| crystal | symmetry | system | method | remark | E_form [eV atom⁻¹] | experiment |
|---|---|---|---|---|---|---|
| LaCoO3 | Imma | spins ferromagnetic | rSCAN | doubtful: it includes the strain energy of another functional's geometry | -2.6 | LaCoO3 (R-3c): formation enthalpy -1232 kJ/mol (powder, 298.15 K, acid solution calorimetry) |
| copper(II) sulfate | F-43m | - | MACE-MPA-0 (machine-learned potential) | - | -1.1 | CuSO4 (orthorhombic, Pnma): formation enthalpy -769.9 kJ/mol (298 K) |